Compound, Space group, System, Functional, Remark, Result, experiment
BaP2O4H4, "Ccce, orthorhombic", -0.5% uniaxial strain along [001], evGW0@r2SCAN, -, theoretical minimum direct energy gap 8.213 eV, -
CaGeAs2O8, "C2/m, monoclinic", -, DFT (PBEsol), -, Voigt–Reuss–Hill shear modulus 48.92 GPa; Hill-averaged Young's modulus 119.4 GPa; polycrystalline Poisson's ratio ν (Hill average) 0.221; longitudinal sound velocity v_l (polycrystalline) 5.623 km/s; transverse wave speed c_T in a polycrystalline solid 3.367 km/s, -
C4H9N, P21/c, +2.25% shear strain between [100] and [010], HSE06+D3, doubtful: the cell may not be fully relaxed, electron band mass 1.27 m0, -
Nb16CuPt, "Cmmm, orthorhombic", "+2.4% biaxial strain in the (010) plane, other dimensions held", HISS+SOC, -, density of states within about 0.4 eV of the Fermi energy 0.830 states/eV per atom, -
CBr2Se4, "Pna2_1, orthorhombic", -, r2SCAN+D3(BJ), -, theoretical minimum direct energy gap 1.720 eV, -
Y2CoCrO6, R-3, -, vdW-DF-cx, -, maximum local spin moment 2.542 μ_B, -
ZrPd2Al, "P6_3/mmc, hexagonal", -, DFT (PBEsol), -, formation energy -0.85 eV per atom, -
CoNiCu3, "Imm2, orthorhombic", -, SevenNet-l3i5 (machine-learned potential), -, average volume per atom 11.3 A^3/atom, -
Rh2Pd2SbAs, P4mm, -, r2SCAN meta-GGA, -, lattice constant a 3.946 Å; lattice parameter c 6.390 Å; density 10.27 g/cm^3; average distance from each atom to its closest neighbor 2.475 Å; shortest Pd nearest-neighbour distance 2.455 Å; longest Pd–X distance (X = first-shell neighbor) 2.912 Å, -
C8H9FN2O3, "P-1, triclinic", -, HSE06+D3, doubtful, orientationally averaged effective hole mass (harmonic average) 2.676 m0, -
LiNbO3-type ZnSnO3, R3c, +1.2% uniaxial strain along [1-100], r2SCAN meta-GGA, -, electron band mass 0.22 m0, -
CdS2O7, "P-1, triclinic", -, SevenNet-l3i5 (machine-learned potential), -, formation energy -1.29 eV per atom, -
Zr6GeSb2, "P-62m, hexagonal", P-62m order with 42% unlike pairs, HSE06 hybrid DFT, -, density of states within about 0.4 eV of the Fermi energy 0.377 states/eV per atom, -
NpSi3, "P4/mmm, tetragonal", +1.6% biaxial strain in the (001) plane, r2SCAN meta-GGA, -, magnetic moment 0.00 μB per atom, -
MgS, "P6_3mc, hexagonal", started as P63mc, DFT (PBEsol), -, average volume per atom 22.5 A^3/atom, MgS (Fm-3m): volume 17.61 Å³/atom (diffraction)
CF4 phase II, -, at 4 GPa, MN12-SX, -, theoretical energy gap 12.71 eV, -
VRu7, "Fm-3m, cubic", -, r2SCAN meta-GGA, doubtful, density of states within about 0.2 eV of the Fermi energy 0.955 states/eV per atom, -
PtAl4Ge, P4/mmm, -, r2SCAN+SOC, -, average volume per atom 17.8 A^3/atom, -
WPt5, P4/mmm, -, MS1, -, average volume per atom 14.9 A^3/atom, -
W2Co3Al3, P4mm, on the lattice of Ti2Co3Al3, revTPSS, -, density of states within about 0.2 eV of the Fermi energy 0.814 states/eV per atom, -
NbAg3, P4/nmm, "-1.5% uniaxial strain along [001], other dimensions held", DFT (PBEsol), -, reflectance (589 nm) 66.83 %; index of refraction at 589 nm 2.174; k (589 nm) 4.018; index of refraction at 193 nm 0.987; k (193 nm) 1.814, -
CaRh3Sn2, P6/mmm, -, r2SCAN meta-GGA, doubtful, density of states within about 0.2 eV of the Fermi energy 0.358 states/eV per atom, -
CaB2S4, Cccm, -, DFT-LDA, doubtful: it includes the strain energy of another functional's geometry, formation energy -1.06 eV per atom, -
CoPd7, Fm-3m, -, r2SCAN+rVV10, -, magnetic moment 0.57 μB per atom, -